Compound & Space group & Case & Method & Mean atomic volume [Å3/atom] & expt. \\
\hline
kyanite (Al$_{2}$SiO$_{5}$) & P$\bar{1}$ & under biaxial strain of -1% in the (001) plane & rigid-ion Morse (force field) & 9.0 & unstrained Al2SiO5 (P-1): volume 9.14 Å³/atom (diffraction) \\